DFT results

Formula	Space group	Case	measured	Theory	Remark	Result
(10-10)-oriented Sn4CuAuNi2 surface	P-3m1	7.0 Å film	-	r²SCAN	-	surface energy σ 1.01 J/m²
L10 PtCo	P4/mmm	-	ordered moment 1.7 μB (for Co, on a powder)	mBEEF	-	electronic density of states near the Fermi level (within about 0.4 eV) 0.833 states/eV per atom; spin polarization near the Fermi level -60.42 %; maximum spin magnetic moment on a single atom 2.135 μB
Sn2Pb3S4Se	Imm2	neutral point defect Pb(i), 30-atom cell, from the pure elements	-	PET-OMat-S (machine-learned potential)	-	energy of formation 1.92 eV
AgZn2Ga	P4/mmm	(110) surface, 4.8 Å film	-	HISS	-	computed band gap 0.00 eV
MnNa2TeO6	R3	point defect Fe(Mn), 1 in 4	-	GGA-PBEsol	-	total spin moment per cell 11 μB; maximum spin magnetic moment on a single atom 2.485 μB
(110)-oriented ordered InP0.5Sb0.5 surface	I-42d	6.6 Å film	-	GGA-PBEsol	-	surface energy σ 0.57 J/m²
Pd6LaSi4	P-6m2	point defect Ga(Si) (9-fold site), 1 in 12	-	r²SCAN	-	unit cell dimension a 7.097 angstrom; cell parameter along the c axis 3.994 angstrom; average bond length at the dopant site (9 nearest neighbors) 2.593 angstrom; ΔV_atom/V_atom 0.505 %
MoSi2-type AlAu2	-	point defect Ni(Al), 1 in 9	-	r²SCAN	-	unit cell dimension a 3.276 angstrom; cell parameter along the c axis 9.069 angstrom; average bond length at the dopant site (14 nearest neighbors) 2.908 angstrom; ΔV_atom/V_atom -0.942 %
BaCu2Sb2	P4/nmm	-	-	r²SCAN	-	electronic density of states near the Fermi level (within about 0.4 eV) 0.308 states/eV per atom
(100)-oriented Ir3Cr surface	Pmmn	8.5 Å film	-	PET-OMat-S (machine-learned potential)	-	surface energy σ 2.46 J/m²
TiScP	P4/nmm	neutral point defect Ti(P), 48-atom cell	-	r²SCAN	-	mean radial displacement of the defect's first coordination shell (positive outward) 0.037 angstrom; maximum displacement of a host atom from its unrelaxed position 0.077 angstrom
Mn4AgAu3Cu4Al4	P-43m	-	-	GGA-PBEsol	doubtful	electronic density of states near the Fermi level (within about 0.4 eV) 0.349 states/eV per atom; spin polarization near the Fermi level -19.62 %
TaZr7C4N4	Pm	point defect Hf(Zr) (site 3 of 7), 1 in 21	-	HSE06	-	electronic density of states near the Fermi level (within about 0.4 eV) 0.236 states/eV per atom
Au4HfSc	P4/mmm	-	-	GGA-PBEsol	-	formation energy -0.75 eV atom⁻¹
NiRh5S8	I-4m2	neutral point defect Ni(S) (next to 1 Ni and 3 Rh), 28-atom cell, from the pure elements	-	HSE06	doubtful: it includes the strain energy of another functional's geometry	energy of formation 2.78 eV
AgAl5	P4/mmm	Cd substituting for Al (site 1 of 3), 1 in 20	-	LDA	doubtful: it includes the strain energy of another functional's geometry	energy of substitution 0.64 eV